Formula; Symmetry; System; Functional; Remark; Net moment [μB/atom]; measured
orthorhombic WFe; Cmmm, No. 65; [001] axis strained uniaxially by -1%; revPBE; -; 0.00; -
WV2ReS8; P-6m2; -; optB88-vdW; -; 0.16; -
trigonal Ti2Mo2CN3; P3m1, No. 156; [0001] axis strained uniaxially by -0.5%; PBE; doubtful; 0.15; -
VHfS2Se2; -; two-dimensional structure, in-plane strain: +1%, biaxial; LDA; -; 0.17; -
half-Heusler PdMnSb; F-43m; -; r²SCAN; -; 1.41; saturation moment per atom 1.32 μB (C1b)
cubic Laves phase HfCo2; -; ferromagnetic; PBE; doubtful; 0.36; -
rhombohedral GdScTe2; R-3m, No. 166; +1.6% [1-100] uniaxial strain, lateral dimensions fixed; PBEsol; -; 1.68; -
orthorhombic La2V3Ge4Si; Ibam, No. 72; -; PBE; -; 0.29; -
CaHfCo5Ni5; Cmm2; -3.6% uniaxial strain along [010]; LDA; -; 0.61; -
monoclinic AuMnV2O7; C2, No. 5; -; PBE; -; 0.36; -
VFeBr6; -; two-dimensional structure, in-plane strain: +1.6%, biaxial; HSEsol; not the ground state; 0.88; -
monoclinic VCuCl2F; C2/m, No. 12; pressurized to 4.5 GPa; optB88-vdW+U; -; 0.00; -
tetragonal Fe3Co2Pt; P4/mmm, No. 123; -; PBE; -; 1.95; -
MoVS4; P-6m2; -; rev-vdW-DF2; -; 0.12; -
Ba2FeNbO6; P4/mmm; -3% biaxial strain in the (001) plane; revTPSS; not the ground state; 0.38; -
orthorhombic MnFeCo2; Imm2, No. 44; +2.4% (001) biaxial strain; PBEsol; -; 2.22; -
CaCoSi2O6; C2/c; spins ferromagnetic; r²SCAN; -; 0.30; -
rhombohedral FeAlO3; R32, No. 155; pressurized to 6 GPa; HSE03; -; 0.00; FeAlO3 (orthorhombic, Pna21) at ambient pressure: saturation moment per atom 0.08 μB (powder, approximate, spontaneous magnetization per Fe)
trigonal Sr2VSnS6; P-3m1, No. 164; pressurized to 6 GPa; PBEsol; -; 0.10; -
MoSn3S8; R-3m; -; PBE; -; 0.16; -
rhombohedral TiCrCo2Sb2; R3m, No. 160; +1.5% [11-20] uniaxial strain, lateral dimensions fixed; PBEsol; -; 0.33; -
orthorhombic AgMnF4; Pbcn, No. 60; -; PBE+U; -; 0.67; -
hexagonal NiCu; P-6m2, No. 187; -; WC; doubtful; 0.08; -
Fe2Co3Ni3; P-4m2; +2.25% biaxial strain in the (001) plane; revPBE; -; 1.50; -
monoclinic MnBiS2Cl; C2/m, No. 12; -; PBE+U; -; 1.00; -
Sr3NbRu2O9; Cmmm; +2% biaxial strain in the (001) plane; revPBE; -; 0.16; -
hexagonal RhCo; P-6m2, No. 187; -; LDA; -; 0.91; -
orthorhombic Fe2CoNi; Pmmm, No. 47; +1% [010] uniaxial strain, lateral dimensions fixed; LDA; -; 1.17; -
rhombohedral Eu2OSe; R-3m, No. 166; -; PBE; -; 3.49; -
rhombohedral MgCu4O5; R3m, No. 160; -; PBE; -; 0.08; -
tetragonal FeMn2CGe; P4/mmm, No. 123; at the lattice parameters of FeMn2CSn; PBEsol; -; 0.74; -
tetragonal FePt3; P4/mmm, No. 123; [001] axis strained uniaxially by +0.8%; PBEsol; -; 0.00; unstrained Fe0.25Pt0.75 (alloy, Fm-3m): saturation moment per atom 0.94 μB (4.2 K, magnetization)